DFT results

Calculations on monoclinic Si₂GeS₆ (C2, No. 5) with DFT (PBEsol) yield a calculated band gap of 1.77 eV. Calculations on trigonal Al₂NP (P3m1, No. 156) with DFT (PBEsol) yield a lowest optical phonon at the zone centre (negative if imaginary) of 147.2 cm⁻¹. Calculations on Si-site Ga in rhombohedral ordered Si₀.₅Sn₀.₅ (R-3m, No. 166) (substitution level 1/14) with DFT (PBEsol) yield a substitution energy of 0.14 eV. Calculations on the (11-20) facet of hexagonal La₂O₂S (10.2 Å thin film) with PBE0@PBE yield an ionization potential of 5.26 eV. Calculations on the (11-20) facet of trigonal ordered CdSe₀.₅Te₀.₅ (P3m1, No. 156) (11.0 Å thin film) with DFT (PBEsol) yield an electron affinity of 4.11 eV. As measured, NbS (P-6m2) has a volume of 15.55 Å³/atom (diffraction). With PET-OMat-S (machine-learned potential), we obtain for hexagonal NbS (P-6m2, No. 187) a volume of 15.8 Å³ per atom. Calculations on the (100) surface of HfTiO4 (I-4m2) (7.8 Å film) with HSE03 yield a calculated smallest direct gap of 4.554 eV. Experiment gives bulk SiC (3C, F-43m) a smallest direct gap of 6.0 eV (298 K). With DFT (LDA), we obtain for the (110) facet of 3C-SiC (F-43m, No. 216) (hydrogen-terminated film, 9.3 Å thick) a calculated smallest direct gap of 1.957 eV. Calculations on La4N2S3 (Pnnm) with r²SCAN+D3(BJ) yield a formation energy of -2.29 eV per atom. With LAK, we obtain for Hf-site Nb in monoclinic Li₂HfO₃ (C2/m, No. 12) (25% Nb doping) (remark: doubtful) a net spin moment of the cell of 1 μB and a largest spin moment on one atom of 0.729 μB. Calculations on tetragonal ordered Ga₀.₈Al₀.₂P₀.₂As₀.₈ (I-4m2, No. 119) with r²SCAN+rVV10 yield a calculated band gap of 1.42 eV. Measurements on undoped Cs2PtI6 (Fm-3m) find an optical gap of 1.3 eV (powder, UV-vis-NIR with integrating sphere). Calculations on Pt-site In in cubic Cs₂PtI₆ (Fm-3m, No. 225) (substitution level 1/4) with DFT (PBEsol) (remark: doubtful) yield a calculated widest gap near the Fermi level of 0.290 eV. With PBE+D3, we obtain for a sheet of InGaSe2 (R3m) (1 layer) (remark: doubtful) an ionization potential of 6.05 eV. With DFT (PBEsol), we obtain for a neutral Ti vacancy (next to 12 Co, 2 Nb and 2 Ti) in tetragonal Ti₃NbCo₈ (P-4m2, No. 115) (supercell of 24 atoms) a density of states within about 0.4 eV of the Fermi level of 1.403 states/eV per atom. With DFT (PBE), we obtain for a neutral Si vacancy (site 4 of 8) in triclinic SnGe₃Si₈ (P1, No. 1) (24-atom cell, μ_i = μ_i(pure element)) a formation energy of 2.48 eV. Calculations on a (0001)-oriented slab of Co (thickness ≈ 14 Å, Fe substituted for the outermost Co) with DFT (PBE) yield a density of states within about 0.2 eV of the Fermi level of 1.105 states/eV per atom, a spin polarisation near the Fermi level of -63.25 % and a largest spin moment on one atom of 2.547 μB.